First-principles data

ScNi5 (F-43m)
functional: r2SCAN
average volume per atom: 12 A^3/atom
measured: ScNi5 (P6/mmm): volume = 12.34 Å³/atom (diffraction)

monoclinic In$_5$Sn (C2/m)
functional: r2SCAN
In 5s contribution to N(E$_F$) in states per eV per In atom: 0.099
In 5p contribution to N(E$_F$) in states per eV per In atom: 0.30
Sn 5s contribution to N(E$_F$) in states per eV per Sn atom: 0.072
Sn 5p contribution to N(E$_F$) in states per eV per Sn atom: 0.41

triclinic C$_{30}$H$_{22}$Co$_2$N$_4$O$_{10}$ (P$\bar{1}$)
functional: r2SCAN+rVV10
formation energy: -0.3 eV/atom

rhombohedral ThHTeBr (R3m)
functional: r2SCAN+rVV10
effective mass of electrons in the (001) plane: 1.1 m₀
c-axis electron effective mass: 13 m₀

rhombohedral GdAl$_3$ (R$\bar{3}$m)
functional: r2SCAN
electronic density of states at the Fermi level N(E$_F$): 0.33 per eV per atom

Ba2Pd4AgSn3 (P-4m2)
functional: r2SCAN
ρ × λ (worst axis): 35.6 ×10⁻¹⁶ Ω m²

HfNiCuAl (P-3m1)
functional: r2SCAN
electronic density of states at the Fermi level N(E$_F$): 0.44 per eV per atom

monoclinic Na$_3$Co$_2$MnO$_6$ (C2/m)
functional: r2SCAN+U
hole eff. mass (7° from a): 9.9 m₀
effective hole mass parallel to b: 17 m₀
hole effective mass at 7° from the normal to the ab plane: 40 m₀

TaNi2Se3 (P21/m)
functional: r2SCAN+rVV10
average volume per atom: 19 A^3/atom

Ta4CoCu (P4/mcc)
functional: r2SCAN
remark: metallic, and in good metals electrons carry most of the heat
B/G: 2.67
longitudinal sound velocity: 4.68 km/s
transverse speed of sound: 2.34 km/s
average acoustic velocity: 2.62 km/s
Debye temperature (Θ$_D$): 312 K
lower limit of lattice thermal conductivity: 0.83 W m-1 K-1

rhombohedral AuSn$_2$P (R$\bar{3}$m)
functional: r2SCAN
density of states at the Fermi level with spin-orbit coupling: 0.31 per eV per atom

orthorhombic Hf$_2$AlSi (Amm2)
functional: r2SCAN
occupation n_5d per Hf atom: 3.2
occupied Hf 5d band center relative to the Fermi level: -2.00 eV
occupation n_3p per Al atom: 2.3
occupied Al 3p band center relative to the Fermi level: -3.16 eV
occupation n_3p per Si atom: 3.0
occupied Si 3p band center relative to the Fermi level: -3.41 eV

Sr2SnSe3 (C2/c)
functional: r2SCAN+rVV10
energy spacing of the two uppermost valence bands: 0.00 eV

triclinic Tl$_2$SiTe$_3$ (P$\bar{1}$)
functional: r2SCAN+rVV10
⟨V$_{Bader}$⟩(Tl): 32.7 Å^3
⟨V$_{Bader}$⟩(Si): 15.6 Å^3
⟨V$_{Bader}$⟩(Te): 40.8 Å^3

triclinic MgNiCo$_5$O$_{12}$ (P1)
functional: r2SCAN+U+rVV10
band gap pressure coefficient: -24.7 meV/GPa
computed band gap volume deformation potential: 1.81 eV
d ln M/d ln V: 0.79
K: 73.2 GPa

tetragonal P$_2$O$_5$ (P4$_1$2$_1$2)
functional: r2SCAN
energy spacing of the two uppermost valence bands: 0.01 eV

Sc2Mn2Ge2C (C2/m)
functional: r2SCAN
occupation n_4p per Ge atom: 3.2
occupied Ge 4p band center relative to the Fermi level: -3.45 eV
occupation n_2p per C atom: 3.5
occupied C 2p band center relative to the Fermi level: -3.71 eV

FeRu4Ga3 (P4/mmm)
functional: r2SCAN
average volume per atom: 13 A^3/atom

triclinic C$_{17}$H$_{13}$NO$_3$ (P$\bar{1}$)
functional: r2SCAN+rVV10
⟨V$_{Bader}$⟩(C): 9.9 Å^3
⟨V$_{Bader}$⟩(H): 6.4 Å^3
⟨V$_{Bader}$⟩(O): 16.4 Å^3
⟨V$_{Bader}$⟩(N): 10.8 Å^3

monoclinic ZrCu$_3$Si$_2$ (C2/m)
functional: r2SCAN
Si–Si nearest-neighbor distance: 2.25 Å
Cu–Si nearest-neighbor distance: 2.27 Å
Zr–Si nearest-neighbor distance: 2.79 Å

tetragonal Fe$_3$Co$_4$Al (P4/mmm)
functional: r2SCAN
ρ × λ (worst axis): 14.6 ×10⁻¹⁶ Ω m²
transport spin polarization: 97 %

triclinic Rb$_2$Pb$_4$O$_7$ (P$\bar{1}$)
functional: HSE06
computed minimum direct band gap: 2.03 eV
computed E$_g$^SOC: 1.95 eV
computed minimum direct band gap with spin-orbit coupling: 2.05 eV

tetragonal BaPdIn$_2$Sn (I4mm)
functional: r2SCAN
real part of the dielectric function at 633 nm: -2.4
imaginary permittivity ε″ at 633 nm: 22

Sr2Pd3Bi3 (Immm)
functional: r2SCAN+rVV10
Pd–Bi nearest-neighbor distance: 2.62 Å
Sr–Pd nearest-neighbor distance: 3.46 Å
Sr–Bi nearest-neighbor distance: 3.47 Å